Pb2Si2GeC3 (Fmm2) by optB88-vdW (remark: doubtful: it includes the strain energy of another functional's geometry) → energy of mixing from PbSiGe2 and PbSiC2 in the P-4m2 structure 133.1 meV/atom
full-Heusler VFe2Al, Mn_Fe, 1 in 16 by PET-OMat-S (machine-learned potential) → substitution energy 0.21 eV
ZnTe(10-10) surface (P6_422, hexagonal), 9.9 Å film by DFT-PBE → ionization energy 4.83 eV; vs experiment: ZnTe (phase not stated): ionisation energy = 5.76 eV (photothreshold)
VSeO4 (P2_1/c, monoclinic), neutral v_O (next to 1 Se and 2 V), 48-atom cell by DFT-r2SCAN → net spin moment of the cell 8 μB, largest spin moment on one atom 0.717 μB
SnPt2S6 (C2/m, monoclinic), sheet, 1 layer by HSE06@PBE → electron affinity 4.41 eV
ordered PdAs1.5P0.5 (P1, triclinic) by DFT (LDA) (remark: doubtful: the gap is so narrow that the bands may be inverted) → electron effective mass 0.23 electron masses
Sn6C5Ge (P3m1, trigonal), N_C (site 5 of 5), 1 in 15 by r²SCAN+rVV10 → substitution energy -0.27 eV
Au2SbAsO8 (C2, monoclinic) by DFT-PBEsol → electron effective mass 2.20 electron masses
L12 TaCo3 (Pm-3m), (111) surface, 6.3 Å film by DFT-PBE → mean distance to the nearest neighbour 2.525 Å, distance between the film's outermost nuclei 4.100 Å, shortest distance between two atoms 2.524 Å
K2TaSbO6 (P4/mmm, tetragonal), N_O (next to 2 Ta), 16.7% N by DFT (LDA) → calculated gap between filled and empty levels 0.000 eV
wurtzite ZnO (P63mc), (10-10) surface, 11.4 Å film by r²SCANh+D4 → electron affinity 4.44 eV; vs experiment: electron affinity = 4.6 eV ((10-10) face)
ordered MoS0.75Te1.25 (Pm, monoclinic) by MACE-MPA-0 (machine-learned potential) (remark: doubtful: it includes the strain energy of another functional's geometry) → formation energy -0.37 eV per atom
ordered Zr0.5Ti0.5N (R-3m, rhombohedral), neutral V_Ti, 32-atom cell by DFT-r2SCAN → density of states within about 0.4 eV of the Fermi level 0.309 states/eV per atom
C54-TiSi2, Sn_Si, under -3% of biaxial strain in the (010) plane, 4.17% Sn by DFT-r2SCAN → density of states within about 0.4 eV of the Fermi level 0.325 states/eV per atom
In2AlGaS6 (R3, rhombohedral) by DFT-PBEsol → formation energy -0.68 eV per atom
CeRu2Si2(100) surface (I4/mmm, tetragonal), 4.2 Å film by DFT-PBEsol → mean distance to the nearest neighbour 2.401 Å, distance between the film's outermost nuclei 2.838 Å, shortest distance between two atoms 2.376 Å
LiAlO2 (P4_12_12, tetragonal) by DFT-r2SCAN → volume 10.4 Å³ per atom; vs experiment: volume = 10.43 Å³/atom (345 K, diffraction)
TiO2 (Pnma, orthorhombic) by MACE-MPA-0 (machine-learned potential) (remark: doubtful) → volume 17.3 Å³ per atom; vs experiment: TiO2 (P42/mnm): volume = 10.39 Å³/atom (300 K, diffraction)
Na5LiF6 (P-3m1, trigonal), neutral Li_i, 36-atom cell by DFT-PBE → largest shift of a host atom 1.255 Å
B4N3P (R-3m, rhombohedral), sheet, 3 layers by PBE+D3 (remark: doubtful) → electron affinity 3.11 eV
Ti3CN2 (C2/m), neutral Ti vacancy (site 1 of 4), 36-atom cell by DFT-r2SCAN → mean outward shift of the defect site's first shell of neighbours 0.088 Å, largest shift of a host atom 0.109 Å
NbMoWReS8 (Pmm2) by GFN1-xTB (tight binding) (remark: doubtful: it relaxed to a cell whose proportions differ from the given one's by over 8%) → volume 16.9 Å³ per atom
Si2GeC (P-4m2, tetragonal) by PW91 → density of states within about 0.4 eV of the Fermi level 0.190 states/eV per atom
SrCaBr4 (R-3m), (11-20) surface, 7.8 Å film by DFT-PBE → mean distance to the nearest neighbour 3.044 Å, distance between the film's outermost nuclei 5.360 Å, shortest distance between two atoms 2.915 Å